Calculated properties

When ZnAl4As4S [R3m] (-2.4% biaxial strain in the (0001) plane) is calculated with r2SCAN, the mean electron mass is 0.33 m_e.
When a sheet of InGaSSe is calculated with PBEsol, the ionization energy is 5.49 eV.
When Cu2 Se3 Si1 [Cc, no. 9] is calculated with HSE06, the theoretical smallest direct gap is 1.369 eV.
When Na1 O2 Ta1 [P6₃/mmc, no. 194] is calculated with PBEsol, the mean electron mass is 3.08 m_e.
When Ta2WTe3S3 [Cm] is calculated with rev-vdW-DF2, the energy of formation is -0.64 eV/atom.
When TaTiAl10 [R-3] is calculated with PBEsol, the volume is 16.0 Å³/atom.
When C4 F2 O2 Tl1 [P1̄, no. 2] (uniaxial strain ∥ [010]: +1.5%, transverse dimensions constant) is calculated with r2SCAN, the mean distance to the nearest neighbour is 1.484 Å, the shortest distance from Tl to its first shell of neighbours is 2.785 Å and the longest distance from Tl to its first shell of neighbours is 3.302 Å.
When Cr1 Hf1 N6 Zr4 [C2/m, no. 12] is calculated with PBEsol, the density of states within about 0.4 eV of the Fermi level is 0.342 states/eV per atom, the spin polarisation near the Fermi level is -6.17 % and the largest spin moment on one atom is 1.137 μB.
When C₈H₉NO [P1̄, no. 2] is calculated with PBEsol, the theoretical band gap is 3.39 eV.
When Bi1 Ca2 K2 Sb1 [P4mm, no. 99] is calculated with HSE06, the theoretical smallest direct gap is 1.847 eV, the shear modulus (Hill average) is 9.92 GPa, the Young's modulus (Hill average) is 25.23 GPa, the elastic constant C11 is 37.70 GPa, the elastic constant C12 is 2.51 GPa and the elastic constant C13 is 13.42 GPa.
We ran HSE06@PBE on Hf1 La1 N1 O2 [Pmma, no. 51] and found that its theoretical band gap is 2.50 eV. Measurements on Hf1 La1 N1 O2 (Pnma) find a band gap of 3.35 eV.
We ran r²SCAN+rVV10 on Ag1 Cu2 Ir3 [P3m1, no. 156] and found that its density of states within about 0.2 eV of the Fermi level is 0.796 states/eV per atom.
When monoclinic SrBiO₃ ((010) plane strained biaxially by -1.5%) is calculated with M06-HF, the theoretical band gap is 6.47 eV.
We ran PBEsol on Ga1 N4 Sc2 Y1 [Cm, no. 8] and found that its volume is 11.7 Å³/atom.
When ordered Hg₀.₂₅Cd₀.₇₅S₀.₇₅Te₀.₂₅ [R3m, no. 160] is calculated with PET-OMat-S (machine-learned potential), the shear modulus (Hill average) is 15.77 GPa, the Young's modulus (Hill average) is 42.46 GPa, the elastic constant C11 is 69.75 GPa, the elastic constant C12 is 33.31 GPa, the elastic constant C13 is 32.32 GPa and the elastic constant C33 is 78.94 GPa.
We ran r2SCAN on Mg3HgSe4 [Pmm2] (on the lattice of Cd3HgSe4) and found that its bulk modulus is 36 GPa.
We ran PBEsol on CrMoPt6 [P-6m2] and found that its volume is 14.7 Å³/atom.
We ran HSE06 on Co2 Ni1 Pt1 [Pmmm, no. 47] (remark: doubtful: it includes the strain energy of another functional's geometry) and found that its energy of formation is -0.23 eV/atom.
When Ag4 Sc1 Ti1 [P4/mmm, no. 123] (lattice fixed to that of ScTiCu₄) is calculated with PBEsol+SOC, the density of states within about 0.2 eV of the Fermi level is 0.389 states/eV per atom, the largest spin moment on one atom is 0.328 μB and the largest orbital moment on one atom, in size is 0.015 μB.
We ran r2SCAN on Hg1 In4 Sb4 Se1 [R3m, no. 160] (ε_[112̄0] = -0.8%, uniaxial) and found that its volume is 34.1 Å³/atom.
When Mg3 Nb2 O8 [C2/m, no. 12] (ε_[100] = -3%, uniaxial) is calculated with r2SCAN, the onset of strong absorption (10 per μm) is 5.257 eV, the reflectance at 589 nm is 11.43 %, the refractive index at 589 nm is 2.022, the extinction coefficient at 589 nm is 0.000, the refractive index at 193 nm is 2.365 and the extinction coefficient at 193 nm is 1.059.
We ran rSCAN on Co1 Mo1 Ta1 Ti1 [F4̄3m, no. 216] and found that its volume is 14.8 Å³/atom.
When Al1 Fe1 O3 [R3c, no. 161] is calculated with CHGNet 0.3.0 (machine-learned potential) (remark: not the ground state), the shear modulus (Hill average) is 73.94 GPa, the Young's modulus (Hill average) is 191.3 GPa, the elastic constant C11 is 268.1 GPa, the elastic constant C12 is 120.0 GPa, the elastic constant C13 is 93.37 GPa and the elastic constant C33 is 245.4 GPa.
We ran r2SCAN on F2 La2 O1 Se1 [R3̄m, no. 166] (at 4 gigapascals) and found that its theoretical smallest direct gap is 3.358 eV.
We ran r2SCAN on Rh1 Sr2 Zn1 [Amm2, no. 38] and found that its energy of formation is -0.33 eV/atom.
When Pb3 Se3 Sn1 Te1 [Amm2, no. 38] is calculated with WC, the volume is 29.7 Å³/atom.
When Ir1 Ta4 [I4/m, no. 87] is calculated with HSEsol, the volume is 16.7 Å³/atom.
We ran PET-OMAD-S (machine-learned potential) on Ge5 Rh10 Ti1 [Pm, no. 6] and found that its bulk modulus is 197 GPa.
When F6 Ni1 Ru1 [P312, no. 149] is calculated with LDA, the density of states within about 0.2 eV of the Fermi level is 0.593 states/eV per atom, the spin polarisation near the Fermi level is -98.82 % and the largest spin moment on one atom is 1.634 μB.
When Ag1 Cs1 Se2 Zn1 [Cmme, no. 67] is calculated with GW (G₀W₀@r²SCAN), the theoretical smallest direct gap is 3.205 eV.
When Bi1 Hf2 K1 O6 [Amm2, no. 38] is calculated with PBEsol, the mean electron mass is 1.07 m_e.
When Cr4 W1 Zr1 [Pmma, no. 51] is calculated with PET-OMat-S (machine-learned potential), the volume is 14.0 Å³/atom.